DFT results

monoclinic In2SnBi2 (space group C2/m, #12); HSE06 hybrid DFT (remark: doubtful); average DOS within approximately ±0.2 eV of the Fermi level: 0.326 states/eV per atom
tetragonal CoAuP (space group P4/nmm, #129); LDA (VWN); average DOS within approximately ±0.2 eV of the Fermi level: 0.809 states/eV per atom
tetragonal PdNiSi (space group P4/nmm, #129), fixed PdNiGe cell; r2SCAN meta-GGA; average DOS within approximately ±0.2 eV of the Fermi level: 0.148 states/eV per atom; directionally averaged bare plasma frequency: 3.480 eV; ωp (basal plane): 3.572 eV; Drude plasma energy ħω_p along the c axis: 3.287 eV; mean ρ0 × λ over crystal directions: 27.38 10⁻¹⁶ Ω m²; ab-plane ρ × λ: 25.65 10⁻¹⁶ Ω m²
TaHfSi2P2 (space group P4mm); vdW-DF-cx; average DOS within approximately ±0.2 eV of the Fermi level: 0.205 states/eV per atom
rhombohedral PtNi (space group R-3m, #166), ε_biax = -0.5% in the (11-20) plane; LDA+SOC; average DOS within approximately ±0.2 eV of the Fermi level: 1.641 states/eV per atom; max. atomic spin moment ms: 0.679 Bohr magnetons; largest orbital moment magnitude on any atom: 0.063 Bohr magnetons; vs measured: unstrained Ni0.5Pt0.5 (alloy, Fm-3m): ordered moment 0.28 μB (for Ni, magnetic diffuse neutron scattering)
orthorhombic W4Mo (space group Fmmm, #69); r2SCAN meta-GGA; average DOS within approximately ±0.2 eV of the Fermi level: 0.441 states/eV per atom
Ni2AuIn (space group P4/mmm), on the lattice of Pd2AuIn; r2SCAN-L; average DOS within approximately ±0.2 eV of the Fermi level: 0.463 states/eV per atom; max. atomic spin moment ms: 0.000 Bohr magnetons
Zr3TaN (space group Pm-3m); HSE06 hybrid DFT; average DOS within approximately ±0.2 eV of the Fermi level: 0.449 states/eV per atom
rhombohedral Hf2CrMn3 (space group R-3m, #166), -1.5% strain applied along the [1-100] axis; DFT (PBEsol); average DOS within approximately ±0.2 eV of the Fermi level: 1.000 states/eV per atom; spin polarisation in the vicinity of the Fermi level: 33.93 %; max. atomic spin moment ms: 0.890 Bohr magnetons; elastic strain energy: 1.683 meV/atom; uniaxial stress (tension positive): -2.617 GPa
tetragonal NbSiSb (space group P4/nmm, #129); mBEEF; average DOS within approximately ±0.2 eV of the Fermi level: 0.150 states/eV per atom
orthorhombic YCuZn (space group Cmcm, #63), fixed YPdZn cell; r2SCAN meta-GGA; average DOS within approximately ±0.2 eV of the Fermi level: 0.607 states/eV per atom; directionally averaged bare plasma frequency: 4.594 eV; mean ρ0 × λ over crystal directions: 12.38 10⁻¹⁶ Ω m²
full-Heusler ScPd2Sn, +2% strain applied along the [001] axis; DFT-LDA; average DOS within approximately ±0.2 eV of the Fermi level: 0.501 states/eV per atom; Fermi-surface average of vF: 4.824 10⁵ m/s